DFT results

Calculations on WSeS (tungsten sulfoselenide) (R3m) with DFT-PBE yield a cell volume per atom of 22.7 A^3/atom.
With DFT-PBE, we obtain for MoCoB (Pnma) a cell volume per atom of 10.2 A^3/atom. Experimentally, MoCoB (Pnma) has a volume of 10.39 Å³/atom (diffraction).
With r²SCAN+rVV10, we obtain for HgBr2 (mercuric bromide) (P-3m1) a cell volume per atom of 29.4 A^3/atom. Experimentally, HgBr2 (Cmc21) has a volume of 32.73 Å³/atom (diffraction).
Calculations on Mn2Fe6O11 (P1) with DFT-r2SCAN yield a cell volume per atom of 10.6 A^3/atom.
Calculations on LaReSi (P4/nmm) (spin polarisation off) with DFT-PBE yield a cell volume per atom of 21.6 A^3/atom.
Calculations on Cs2AsF5 (Cmcm) with DFT-r2SCAN yield a cell volume per atom of 20.4 A^3/atom.
Calculations on SrFeN (Cmcm) with DFT-r2SCAN yield a cell volume per atom of 20.2 A^3/atom.
With DFT-r2SCAN, we obtain for VP4 (vanadium tetraphosphide) (C2/c) a cell volume per atom of 16.6 A^3/atom.
Calculations on LaGa2H (P-6m2) with DFT-r2SCAN yield a cell volume per atom of 17.8 A^3/atom.
With r²SCAN+U+rVV10, we obtain for MnNbI4 (P-3m1) a cell volume per atom of 33.5 A^3/atom.
With DFT-r2SCAN, we obtain for Al3Si3O3N5 (P-6) a cell volume per atom of 11.0 A^3/atom.
Calculations on MnFeF6 (C2) with r²SCAN+U yield a cell volume per atom of 12.6 A^3/atom.
With DFT-r2SCAN, we obtain for NaB3C (Pnma) a cell volume per atom of 8.6 A^3/atom.
With DFT-r2SCAN, we obtain for Fe6GaGe (Fm-3m) a cell volume per atom of 12.1 A^3/atom.
With r²SCAN+rVV10, we obtain for HfVF8 (Cmmm) a cell volume per atom of 12.2 A^3/atom.
With DFT-HSE06, we obtain for BaHfF6 (barium hexafluorohafnate) (R-3) a cell volume per atom of 15.5 A^3/atom.
Calculations on NiO(OH) (nickel oxyhydroxide) (Cmc21) with DFT-r2SCAN yield a cell volume per atom of 8.2 A^3/atom.
Calculations on BaTaS3 (P63/mmc) with DFT-PBE yield a cell volume per atom of 23.8 A^3/atom. In the lab, BaTaS3 (P63/mmc) shows a volume of 23.31 Å³/atom (diffraction).
With r²SCAN+rVV10, we obtain for InAl4As5 (C2) a cell volume per atom of 23.7 A^3/atom.
Calculations on Mg3Ag2H2 (I4/mmm) with DFT-r2SCAN yield a cell volume per atom of 14.2 A^3/atom.
Calculations on La3Mg4Cu2 (P-62m) with DFT-PBE yield a cell volume per atom of 25.8 A^3/atom.
With DFT-r2SCAN, we obtain for ThU2Sb2N3 (P4/nmm) a cell volume per atom of 20.7 A^3/atom.
Calculations on Mn3O4 (R-3m) with r²SCAN+U yield a cell volume per atom of 11.5 A^3/atom. Measurements on Mn3O4 (I41/amd) find a volume of 11.21 Å³/atom (diffraction).
Calculations on NbO2I (Ama2) with r²SCAN+rVV10 yield a cell volume per atom of 19.3 A^3/atom.
Calculations on CrSeO4 (Pm) with DFT-r2SCAN yield a cell volume per atom of 12.3 A^3/atom.
With DFT-PBE, we obtain for MnMoS4 (manganese tetrathiomolybdate) (I-4) a cell volume per atom of 26.7 A^3/atom.
With DFT-PBE, we obtain for BaAlSnBi (I4/mmm) a cell volume per atom of 32.4 A^3/atom.
With DFT-r2SCAN, we obtain for MgAl2TiO6 (R3) a cell volume per atom of 9.3 A^3/atom.
With r²SCAN+U, we obtain for NaCdCrF5 (Pmmm) a cell volume per atom of 18.1 A^3/atom.
With DFT-r2SCAN, we obtain for ThNiSi (P63/mmc) (spin polarisation off) a cell volume per atom of 19.4 A^3/atom.
With PBE+D3, we obtain for CuBr (copper(I) bromide) (R3m) a cell volume per atom of 19.5 A^3/atom. When CuBr (F-43m) is measured, the volume is 23.09 Å³/atom (diffraction).
Calculations on As2O2Cl6 (P21/c) with r²SCAN+D4 yield a cell volume per atom of 23.6 A^3/atom.